First-principles data

Q: What does HISS give for TiCoAl5 (P4/mmm)?
A: The lowest optical phonon at the zone centre (negative if imaginary) is 202.7 cm⁻¹.

Task: estimate the DFT (PBEsol) result for Ta$_2$CrCo (No. 225).
Answer: lowest optical phonon at the zone centre (negative if imaginary) 161.7 cm⁻¹

Task: estimate the DFT (LDA) result for Pb$_5$SeTe$_4$ (No. 12) (under biaxial strain of +3% in the (010) plane).
Answer: energy relative to the unstrained cell 16.47 meV/atom and mean in-plane stress, positive in tension 2.639 GPa

Task: estimate the SCAN result for In$_3$AlAs$_2$Sb$_2$ (No. 25).
Answer: calculated band gap 0.00 eV

Task: estimate the BLYP result for Zr$_3$C$_2$ (No. 167).
Answer: volume 16.0 Å³ per atom

As measured, Ag2CO3 (P21/m) has an optical gap of 2.36 eV (from a Tauc plot for an indirect gap, at an unstated temperature, by diffuse reflectance, on a powder).
Q: What does hybrid DFT (HSE06) give for monoclinic Ag$_2$CO$_3$ (under biaxial strain of -0.75% in the (010) plane)?
A: The calculated band gap is 2.01 eV.

Q: What does evGW0@r²SCAN give for In$_4$GaBP$_6$ (No. 21)?
A: The calculated band gap is 1.40 eV.

Q: What does PBEsol+DMFT give for Co$_2$Fe (No. 15) (+2.4% [010] uniaxial strain)?
A: The largest lasting moment of a d shell in the paramagnet is 1.386 μB, the largest instantaneous moment of a d shell is 2.229 μB and the mass enhancement of the quasiparticles is 2.303.